Calculated properties

hexagonal ZrAgAl (P-6m2)
functional: SOGGA
formation energy: -0.33 eV/atom

monoclinic AgInSeTe (Cc)
functional: MACE-MPA-0+D3(BJ) (machine-learned potential)
formation energy: -0.29 eV/atom

tetragonal LuAu$_{2}$GaS$_{4}$ (I-4)
functional: DD-RSH-CAM+SOC
calculated smallest direct gap: 2.004 eV

trigonal CdBiAs (P3m1)
functional: rev-vdW-DF2
density of states within about 0.4 eV of the Fermi level: 0.410 states/eV per atom

tetragonal AlB$_{4}$N$_{5}$ (I-4m2), +2% uniaxial strain along [110], other dimensions held
functional: GW (G0W0 from r2SCAN)
calculated band gap: 4.75 eV

rhombohedral Au$_{2}$RuBr$_{6}$ (R-3)
functional: PBEsol
calculated band gap: 0.00 eV

rhombohedral RbIF$_{6}$ (R-3m)
functional: r2SCAN+D3(BJ)-ATM
remark: without LO-TO splitting
highest zone-center phonon: 574 cm-1

trigonal ZnTe (P-3m1)
functional: rev-vdW-DF2
remark: without LO-TO splitting
highest zone-center phonon: 174 cm-1
lab value: ZnTe (F-43m): highest zone-centre phonon = 176.8 cm⁻¹ (inelastic neutron scattering at room temperature)